DFT results

- (2$\bar{1}$$\bar{1}$2)-oriented Nb$_{10}$Ge$_6$C surface [P$\bar{3}$1m]: DFT (r2SCAN) WF 4.14 eV
- lead tungsten oxide (Pb$_2$WO$_5$) [C2/m], (110) face: band alignment in G0W0 (on r2SCAN's bands) (remark: about 1.0 eV more on a face of like energy) G0W0 ionization potential 6.60 eV, EA (G0W0, most stable surface) 2.05 eV
- intermetallic NbW$_8$ [I4/mmm]: DFT (r2SCAN) crystallographic density D$_x$ 17.91 g/cm^3, decomposition energy ΔE$_d$ (compound minus competing phases) 4 meV atom⁻¹, cohesion energy 7.83 eV/atom, Fermi-level density of states 0.35 per eV per atom
- Mg$_8$Cd$_8$O$_{15}$S [P1]: r2SCANh theoretical bandgap 2.63 eV
- cubic BaSnO3 [Pm-3m], (210) surface: DFT (r2SCAN) surface energy per unit area 1.40 J m⁻²
- intermetallic HfFe$_4$Al$_8$ [I4/mmm]: DFT (r2SCAN) B$_0$ 132 GPa
- Mg4InAl3Cr4S16 [P2/m], (10-1) surface: DFT (r2SCAN) surface energy per unit area 1.01 J m⁻²
- monoclinic GeP [C2/m]: hybrid DFT (HSE06) theoretical E$_g$ (direct) 1.34 eV; vs observed: band gap = 0.9 eV
- NiZn$_{15}$Sn$_{16}$Sb$_{16}$As$_{16}$ [P1]: r2SCAN+rVV10 cell volume per atom 27.7 Å^3/atom
- La$_{16}$Ni$_7$TiIr$_8$O$_{48}$ [P$\bar{1}$]: r2SCAN+U cell volume per atom 12.4 Å^3/atom
- (012)-oriented intermetallic Ca$_3$Cu$_3$Ga$_8$ surface [Immm]: DFT (r2SCAN) WF 3.71 eV
- (100)-oriented intermetallic Sr$_8$Al$_7$ surface [P2$_1$3]: DFT (r2SCAN) surface energy per unit area 0.59 J m⁻²
- Al$_2$GeTe [I$\bar{4}$2d]: r2SCANh theoretical E$_g$ (direct) 1.77 eV, theoretical energy gap including spin-orbit interaction 1.62 eV, crystallographic density D$_x$ 3.97 g/cm^3, decomposition energy ΔE$_d$ (compound minus competing phases) -10 meV atom⁻¹
- intermetallic Ba$_2$CaPt$_4$Bi$_4$ [Immm]: DFT (r2SCAN) cell volume per atom 28.3 Å^3/atom
- Pt2GaSi2 [P63/mmc]: DFT (r2SCAN) crystallographic density D$_x$ 10.53 g/cm^3, decomposition energy ΔE$_d$ (compound minus competing phases) -14 meV atom⁻¹, cohesion energy 5.35 eV/atom, Fermi-level density of states 0.27 per eV per atom
- Ag2HgSiTe2S2 [C2], (100) surface: the study of adsorption in HSE06 (starting from r2SCAN+rVV10's structures) CO adsorption energy (HSE06) -0.14 eV